DFT results

monoclinic AgNiO2 (silver nickel oxide) in C2/c was studied in r²SCAN, where its electronic DOS in a window of about ±0.2 eV centered on the Fermi energy equals 0.192 states/eV per atom, its spin polarization near the Fermi level equals 99.77 % and its maximum spin magnetic moment on a single atom equals 0.923 Bohr magnetons. When AgNiO2 (2H delafossite, charge-ordered tripled cell, P6322) is measured, the ordered moment is 1.552 μB (for Ni, 4 K, neutron powder diffraction).
Within PBEsol+SOC, orthorhombic MnCr6Al6 in Immm (keeping the MnCr6Ga6 lattice) is found to have an electronic DOS in a window of about ±0.4 eV centered on the Fermi energy of 0.832 states/eV per atom, a maximum spin magnetic moment on a single atom of 3.363 Bohr magnetons and a maximum absolute site-resolved orbital moment m_orb of 0.019 Bohr magnetons.
Within v2-sregTM, Mn2Ga3 in P-3m1 (-3.6% biaxial strain in the (0001) plane) is found to have an electronic DOS in a window of about ±0.2 eV centered on the Fermi energy of 0.649 states/eV per atom, a spin polarization near the Fermi level of 24.12 % and a maximum spin magnetic moment on a single atom of 1.810 Bohr magnetons.
ZrRuCoAl in F-43m (on the lattice of ZrRuCoGa) was studied in PET-OMat-S (machine-learned potential), where its arithmetic mean of the Voigt and Reuss shear moduli equals 86.35 GPa, its Young's modulus (Voigt–Reuss–Hill average) equals 222.5 GPa, its elastic modulus C11 equals 297.7 GPa, its elastic modulus C12 equals 114.3 GPa, its elastic modulus C44 equals 82.96 GPa and its Hill-averaged Poisson ratio equals 0.289.